MACE-MPA-0 (machine-learned potential) run on TiTaC2 (space group P4/mmm) finished: volume = 10.7 Å³/atom
r²SCAN run on IrRu5 (space group P-6m2) finished: volume = 13.6 Å³/atom
GFN1-xTB (tight binding) run on GaAl3As4 (space group R3m) finished: volume = 22.3 Å³/atom
LDA run on SrClF (space group F-43m) finished: volume = 21.2 Å³/atom; vs measured: SrClF (P4/nmm): volume 19.74 Å³/atom (diffraction)
PET-OMat-S (machine-learned potential) run on B2NAs (space group P-4m2), -1.5% uniaxial strain along [110] finished: volume = 9.7 Å³/atom
optB88-vdW run on NbIr (space group P4/mmm) finished: volume = 16.1 Å³/atom; vs measured: volume 15.65 Å³/atom (diffraction)
PET-OMAD-S (machine-learned potential) run on HAlO2 (space group Pmn21) finished: volume = 7.0 Å³/atom; vs measured: volume 7.05 Å³/atom (diffraction)
vdW-DF-C09 run on hexagonal Ga1 Ti2 (space group No. 194) finished: volume = 15.8 Å³/atom; vs measured: volume 16.15 Å³/atom (diffraction)